Calculated properties

[HSE] WMoS2Se2 in P-6m2, neutral Mo-on-Se antisite, 24-atom cell: calculated largest spacing between adjacent energy levels near the Fermi level = 0.776 eV, calculated energy gap between occupied and unoccupied states = 0.776 eV, total magnetic moment per cell = 2 μ_B, largest atomic spin magnetic moment = 2.048 μ_B; vs lab value: WMoS2Se2 (alloy, P63/mmc): optical gap 1.74 eV (nanostructure, UV-Vis absorbance)
[r²SCAN] pyrite-type NiS2 in Pa-3: density of states N(E) averaged over approximately E_F ± 0.4 eV = 0.745 states/eV per atom
[GGA-PBEsol] sodium chromium selenide NaCrSe2 in R-3m, (11-20) slab, 3.7 Å film: average nearest-neighbor distance = 2.519 Å, slab thickness between the outermost nuclei = 2.164 Å, shortest interatomic distance d_min = 2.391 Å
[GGA-PBE] diamond cubic Si in Fd-3m: incompressibility = 89 GPa; vs lab value: bulk modulus 100 GPa (single crystal, 298 K, from single-crystal elastic constants)
[HSE] rock-salt BaS: calculated largest spacing between adjacent energy levels near the Fermi level = 3.159 eV, calculated energy gap between occupied and unoccupied states = 3.159 eV; vs lab value: band gap 3.78 eV (rock salt, indirect)
[MACE-MPA-0 (machine-learned potential)] GeS2 in Fdd2: heat of formation = -0.34 eV atom⁻¹; vs lab value: GeS2 (P21/c): formation enthalpy -125 kJ/mol (at 298 K, by fluorine bomb calorimetry)
[GGA-PBE] hafnium oxide HfO2 in Pca21, (100) slab, 5.2 Å film: electron affinity χ = 3.16 eV; vs lab value: HfO2 (phase not stated): electron affinity 2.5 eV
[GGA-PBE] In2NP(11-20) slab in R3m, 7.6 Å film (remark: doubtful: it includes the strain energy of another functional's geometry): surface energy per unit area = 0.44 J/m2
[GFN1-xTB (tight binding)] SnSi3Ge4 in P-43m: G_VRH = 32.28 GPa, aggregate Young's modulus Y (VRH) = 84.67 GPa, E_mix (ref. SiGe and SnGe, both F-43m) = -25.58 meV per atom, polycrystalline Poisson's ratio ν (Hill average) = 0.311, estimated Vickers hardness (empirical correlation) = 4.875 GPa, longitudinal sound speed in the polycrystalline material = 5.263 km s⁻¹
[SevenNet-0 (machine-learned potential)] BiSi2NbO8 in I-4m2: G_VRH = 53.72 GPa, aggregate Young's modulus Y (VRH) = 146.8 GPa, elastic stiffness coefficient c11 = 305.2 GPa, elastic stiffness coefficient c12 = 72.12 GPa, elastic stiffness coefficient c13 = 139.1 GPa, elastic stiffness coefficient c33 = 370.6 GPa
[r2SCAN+D3(BJ)] Hf3S5Se in R3, 2D sheet, 2 layers: average nearest-neighbor distance = 2.548 Å, vertical distance between the top and bottom atoms = 9.013 Å, average layer-to-layer distance = 5.978 Å
[GGA-PBE] Cd2TeSe in P-4m2: calculated density = 5.426 g/cc, average nearest-neighbor distance = 2.747 Å, average distance d_avg from Se to the 4 nearest atoms = 2.715 Å, average distance d_avg from Te to the 4 nearest atoms = 2.843 Å
[PBE+D3(BJ)] ZrSeTe in P3m1, 2D sheet, 1 layer: cleavage energy E_cl = 0.48 J/m2
[r²SCAN] alpha-cristobalite SiO2 in P41212: a-axis lattice constant = 4.991 Å, c-axis lattice parameter = 6.932 Å; vs lab value: a = 4.97, c = 6.94 Å (low-cristobalite)
[GGA-PBEsol] copper chromium sulfide CuCrS2 in R3m, under +3% of biaxial strain in the (0001) plane: largest atomic spin magnetic moment = 2.860 μ_B; vs lab value: unstrained CuCrS2 (R3m): ordered moment 2.37 μB (for Cr, by neutron diffraction)
[SevenNet-l3i5 (machine-learned potential)] Zr4C3N in R-3m, O atom occupying a N lattice site, 1 in 4: substitution energy E_sub = -1.79 eV
[PBE+D3(BJ)] cadmium sulfide CdS in R3m, Cu atom occupying a Cd lattice site, under -0.75% of biaxial strain in the (111) plane, 1 in 16 (remark: doubtful: it includes the strain energy of another functional's geometry): substitution energy E_sub = 1.58 eV
[GGA-PBE] rock-salt ZrN: density of states N(E) averaged over approximately E_F ± 0.4 eV = 0.299 states/eV per atom
[GGA-PBE] indium aluminum oxide InAl3O6 in Cm: atomic volume = 10.9 Å3/atom
[optB88-vdW] scandium tantalum carbide ScTaC2 in R-3m, Pb atom occupying a Ta lattice site, 1 in 7: density of states N(E) averaged over approximately E_F ± 0.4 eV = 0.239 states/eV per atom
[PW91] δ-WN(11-20) slab, 10.0 Å film: density of states N(E) averaged over approximately E_F ± 0.2 eV = 0.457 states/eV per atom
[LDA] InGaSb2 in P3m1, (11-20) surface, 9.1 Å film: calculated bandgap energy = 0.89 eV; vs lab value: bulk Ga0.5In0.5Sb (alloy, F-43m): band gap 0.43 eV
[GGA-PBEsol] pyrite-type OsS2 in Pa-3, Cl substituting for S, 1 in 32 (remark: doubtful: the average over energy may be far from the value at the Fermi level itself, and can even change the other way): density of states N(E) averaged over approximately E_F ± 0.4 eV = 0.053 states/eV per atom
[GW (G0W0 from PBE)] ZnCdGeSiO6 in R3: calculated bandgap energy = 4.25 eV